Computed values

Task: estimate the PBE result for the Hf_Ca defect in CaN₂ (I4/mmm) (sublattice concentration 1/8).
Answer: electronic density of states near the Fermi level (within about 0.4 eV) 0.424 states/eV per atom

Task: estimate the GFN1-xTB (tight binding) result for anti-CdI2-type OTi₂ (P-3m1).
Answer: electronic density of states near the Fermi level (within about 0.4 eV) 2.349 states/eV per atom

Task: estimate the PBEsol result for the Ti_Ta defect in Co₂IrTa (P4/mmm) (12.5% Ti substitution).
Answer: electronic density of states near the Fermi level (within about 0.4 eV) 0.862 states/eV per atom

Task: estimate the GFN1-xTB (tight binding) result for CSi₆Sn (R3m).
Answer: electronic density of states near the Fermi level (within about 0.4 eV) 0.350 states/eV per atom

Q: What does r2SCAN give for L12 LaTl₃ (remark: doubtful)?
A: The electronic density of states near the Fermi level (within about 0.4 eV) is 0.401 states/eV per atom.

Task: estimate the PBE+D3(BJ) result for the neutral Te_S defect in Hf₂SSe₂Te (P3m1) (24-atom supercell, +1.2% in-plane biaxial strain, (0001)-oriented in the ordered crystal's frame).
Answer: electronic density of states near the Fermi level (within about 0.4 eV) 0.172 states/eV per atom

Q: What does BLYP give for the neutral V_Ni defect in B2 GaNi (simulation box of 32 atoms)?
A: The electronic density of states near the Fermi level (within about 0.4 eV) is 0.483 states/eV per atom.

Task: estimate the PBEsol result for the neutral N_C defect in CHfNNb (R3m) (simulation box of 28 atoms).
Answer: electronic density of states near the Fermi level (within about 0.4 eV) 0.323 states/eV per atom

Q: What does GFN1-xTB (tight binding) give for the P_Sn defect in ordered Sn₀.₁₂₅Ge₀.₆₂₅Si₀.₂₅ (P3m1) (sublattice concentration 1/4)?
A: The electronic density of states near the Fermi level (within about 0.4 eV) is 0.154 states/eV per atom.

Task: estimate the PBEsol result for Mo₆N₈TiV (P-3m1).
Answer: electronic density of states near the Fermi level (within about 0.4 eV) 0.465 states/eV per atom

Task: estimate the PBEsol result for the neutral Nb_Ti defect (site 2 of 2) in C₄NbTaTi₂ (R3m) (simulation box of 32 atoms).
Answer: electronic density of states near the Fermi level (within about 0.4 eV) 0.305 states/eV per atom

Task: estimate the LDA result for BaGe₃ (R-3m) (remark: doubtful).
Answer: electronic density of states near the Fermi level (within about 0.4 eV) 0.425 states/eV per atom

Q: What does PBE+U give for the neutral V_Mo defect (site 2 of 2) in MoN (P6₃/mmc) (simulation box of 32 atoms)?
A: The electronic density of states near the Fermi level (within about 0.4 eV) is 0.379 states/eV per atom.

Q: What does LAK give for Al₃NbPt₂ (Pmc2₁)?
A: The electronic density of states near the Fermi level (within about 0.4 eV) is 0.389 states/eV per atom.

Q: What does PBEsol give for the C_P defect (next to 6 Mn and 3 Ni) in MnNiP (P-62m) (sublattice concentration 1/9)?
A: The electronic density of states near the Fermi level (within about 0.4 eV) is 0.636 states/eV per atom, the spin polarization near the Fermi level is -39.24 %, the net spin magnetic moment per cell is 20.6 Bohr magnetons and the maximum atom-resolved spin moment is 2.182 Bohr magnetons.

Task: estimate the r2SCAN result for InPPd₅ (P4/mmm).
Answer: electronic density of states near the Fermi level (within about 0.4 eV) 0.196 states/eV per atom

Q: What does PBEsol give for FeSe (P6₃/mmc)?
A: The electronic density of states near the Fermi level (within about 0.4 eV) is 1.050 states/eV per atom, the spin polarization near the Fermi level is -31.49 % and the maximum atom-resolved spin moment is 1.782 Bohr magnetons.

Q: What does PW91 give for the In_Si defect (next to 1 Co and 3 Ni) in Co₂NiSi₆ (P-3m1) (4.17% In substitution)?
A: The electronic density of states near the Fermi level (within about 0.4 eV) is 0.268 states/eV per atom.

Task: estimate the vdW-DF-cx result for Ge₂MoSi₄W₂ (Cm).
Answer: electronic density of states near the Fermi level (within about 0.4 eV) 0.168 states/eV per atom

Task: estimate the PBE result for ordered Sn₀.₂₅Si₀.₁₂₅Ge₀.₆₂₅ (Ima2).
Answer: electronic density of states near the Fermi level (within about 0.4 eV) 0.099 states/eV per atom and ΔE_mix vs. Amm2 Sn₃Ge₅ and Amm2 Si₃Ge₅ 29.57 meV per atom

Task: estimate the r2SCAN result for the neutral In_Sb defect (next to 4 In) in GaIn₂Sb₃ (P3m1) (simulation box of 24 atoms).
Answer: electronic density of states near the Fermi level (within about 0.4 eV) 0.187 states/eV per atom

Task: estimate the LDA result for SSe₇Sn₂Zr₂ (Cm).
Answer: electronic density of states near the Fermi level (within about 0.4 eV) 0.258 states/eV per atom

Q: What does PBEsol give for CrGe₃La (P6₃/mmc)?
A: The electronic density of states near the Fermi level (within about 0.4 eV) is 0.398 states/eV per atom, the spin polarization near the Fermi level is -15.12 % and the maximum atom-resolved spin moment is 1.396 Bohr magnetons.
Measurements on it find an ordered moment of 1.25 μB (hexagonal BaNiO3-type, for Cr).

Q: What does r²SCAN+SOC give for ordered Hf₀.₆Ti₀.₄N (R-3m)?
A: The electronic density of states near the Fermi level (within about 0.4 eV) is 0.353 states/eV per atom.